Simulation summary

beta-tin silicon in I4_1/amd, (110) surface, film thickness 6.7 Å; WC (remark: doubtful: it includes the strain energy of another functional's geometry); γ_surf: 1.28 J m-2 [measured: Si (Fd-3m): surface energy 1.81 J/m² (single crystal, (110) face, double cantilever beam)]
indium telluride (In3Te4) in Fd-3m, neutral C interstitial defect (C_{i}), 28-atom cell, In-rich growth conditions; PET-OMat-S (machine-learned potential) (remark: doubtful: the cells may differ in a second way, such as a distortion that only some of them made, so their differences needn't come from the stated change); E_f: 3.07 eV
Hf3TiN4 in Pm-3m; SCAN; DOS within ~0.4 eV of E_F: 0.349 states/eV per atom
Mg2SSe in R3m, In incorporated on the Mg sublattice (In_{Mg}) (next to 3 S and 1 Se), site fraction 1/14; LAK; net magnetic moment of the simulation cell (spin only): 1 Bohr magnetons; maximum site-projected spin moment: 0.275 Bohr magnetons
WMo4 intermetallic in Fmmm; MACE-MPA-0 (machine-learned potential); E_form: 0.00 eV atom⁻¹
Ga3PSb2 in P3m1, neutral Ga on the Sb site (Ga_{Sb}) (site 2 of 2), 24-atom supercell, referenced to the pure elements; PBEsol; E_f: 0.87 eV
rhombohedral BTO, In incorporated on the Ti sublattice (In_{Ti}), 25% In doping; PBE (remark: doubtful); net magnetic moment of the simulation cell (spin only): 0.237 Bohr magnetons; maximum site-projected spin moment: 0.015 Bohr magnetons
gallium selenide in P-6m2, two-dimensional structure, 2L; PBE+D3(BJ); VBM depth below vacuum: 5.46 eV [measured: GaSe (P-6m2): ionisation energy 5.4 eV (ultraviolet photoemission in ultrahigh vacuum)]
Sn2SiGeO8 in Immm; HSEsol (remark: doubtful: it includes the strain energy of another functional's geometry); mixing energy relative to SnGeO4 and SnSiO4 in the Cmmm structure: 3.779 meV per atom
Mg7CdZn2S6Se4 in P1; PBEsol; E_form: -1.13 eV atom⁻¹
Si2SnGe in Pmm2, neutral Sn-site vacancy (V_{Sn}) (site 1 of 2), 24 atoms per supercell; PBEsol; calculated E_LUMO − E_HOMO: 0.000 eV
Cd5Se4Te in I-4m2, (100) surface, film thickness 8.9 Å; PBE; EA: 4.32 eV
ScAu2 intermetallic in I4/mmm, (100) surface, film thickness 3.5 Å; PBEsol; calculated bandgap energy: 0.00 eV
chromium oxybromide in Pmmn; PBE0; calculated width of the largest electronic gap close to E_F: 3.397 eV; calculated E_LUMO − E_HOMO: 3.397 eV; maximum site-projected spin moment: 2.956 Bohr magnetons
R-niobium(V) oxide, (110) surface, film thickness 11.0 Å; MACE-MPA-0 (machine-learned potential); γ_surf: 0.63 J m-2
Zn4TeSe3 in P-43m; PBE; calculated width of the largest electronic gap close to E_F: 0.951 eV; calculated E_LUMO − E_HOMO: 0.951 eV